r2SCAN gives Ti2MoCd (P4/mmm) a formation energy per atom of -0.13 eV/atom. r2SCAN gives DyThNi₄ (No. 216) a modulus of elasticity in shear of 49 GPa and an E of 130 GPa. the RPA on formation and cohesion (on r2SCAN's orbitals) gives Zr2N (P42/mnm) a RPA cohesive energy of 6.85 eV/atom. r2SCAN gives Zn3Al2S6 (R3) a net magnetization of 0.00 μ_B/atom. AFQMC on cohesion (with the RPA's size correction) gives Sr₂SiO₄ (distrontium silicate) (No. 164) a cohesive energy from auxiliary-field quantum Monte Carlo of 5.866 eV/atom and a proportion of the cohesion energy arising from correlation effects of 31 %. r2SCAN gives TiFePd₆ (No. 123) a bulk modulus K of 191 GPa. HSE06 gives Zn2GeSiP4 (I-4) a theoretical direct band gap of 2.05 eV and a theoretical SOC-corrected band gap of 1.86 eV. r2SCAN predicts that a (100)-oriented MnNi₆Al surface (No. 123) has a surface energy of 2.44 J m⁻². r2SCAN predicts that LiCu₃Si (No. 160) has a mean atomic volume of 11.6 Å³ per atom. AFQMC on cohesion (against r2SCAN+rVV10) gives CaZn₂N₂ (No. 164) an AFQMC correction to the cohesive energy of -0.23 eV/atom. r2SCAN+rVV10 predicts that a (101̄)-oriented C₂₀H₄B₂F₁₀ surface (No. 2) has a surface energy of 0.13 J m⁻². r2SCAN+rVV10 gives LuRuGe (No. 62) a modulus of elasticity in shear of 52 GPa and an E of 141 GPa. r2SCAN gives RaMn₂Sb₂ (No. 164) a formation energy per atom of -0.63 eV/atom. r2SCAN gives Y₃Fe₂Si₃ (No. 63) a mean atomic volume of 18.9 Å³ per atom. r2SCAN gives NbNiAl (Amm2) a formation energy per atom of -0.47 eV/atom. HSE06 gives half-Heusler TiPdSn (F-43m) a theoretical bandgap of 0.74 eV. r2SCAN gives Hg₂Cd₂ZnTe₅ (No. 119) a r2SCAN high-frequency relative permittivity of 9.97. r2SCAN predicts that MoRu (No. 65) has a mean atomic volume of 14.6 Å³ per atom. r2SCAN predicts that the (0001) surface of KSbTeO6 (P-31c) has an ionisation energy of 5.88 eV. r2SCAN gives CdV₂O₄ (No. 227) a mass per unit volume of 5.64 g cm⁻³, a formation energy with respect to competing phases of 33 meV per atom and an atomisation energy per atom of 5.37 eV/atom. As measured, it has a density of 5500 kg/m³. r2SCAN predicts that a (100)-oriented Hf₆TcFe₅ surface (No. 71) (no spin) has a surface energy of 2.72 J m⁻². r2SCAN gives the (101) surface plane of MnB₄ (manganese tetraboride) (No. 58) a vacuum work function of 4.92 eV. r2SCAN predicts that cubic copper diselenide has a formation energy per atom of -0.13 eV/atom. In the lab, CuSe2 (Pnnm) shows a formation enthalpy of -43.1 kJ/mol (powder, 298.15 K, calorimetry). r2SCAN+U predicts that MgNi₂F₆ (No. 162) has a mean atomic volume of 10.8 Å³ per atom. r2SCAN+rVV10 gives cubic caesium calcium bromide a formation energy per atom of -2.25 eV/atom. r2SCAN gives Mn₂TiGa (No. 123) a mass per unit volume of 6.95 g cm⁻³, a formation energy with respect to competing phases of 10 meV per atom, an atomisation energy per atom of 3.77 eV/atom and a density of states at the Fermi level of 0.41 per eV per atom. r2SCAN+U predicts that MnPO₄·H₂O (No. 15) has a maximum magnetic moment on an individual atom of 3.34 μB, a saturation magnetisation μ_0M_s of 0.00 T and an E(lowest non-FM order) − E(FM) of -7 meV per magnetic atom. r2SCAN gives Fe₅CoGa₂ (No. 55) a net magnetization of 1.78 μ_B/atom. PBEsol+DMFT at 600 K with a fixed double counting gives Sc₄Co₄Ge₇ (No. 139) a relative DMFT spectral weight of the magnetic ions at the poorer gap edge (taken as 0 for no gap or a gap set by a wide band) of 0.00 %. r2SCAN+DMFT at 600 K predicts that wolframite nickel(II) tungstate has a relative DMFT spectral weight of the magnetic ions at the poorer gap edge (taken as 0 for no gap or a gap set by a wide band) of 7 %. r2SCANh gives LuInO₃ (No. 73) a theoretical bandgap of 3.45 eV. r2SCAN predicts that LiPH₂Se₂ (No. 12) has a mean atomic volume of 19.3 Å³ per atom.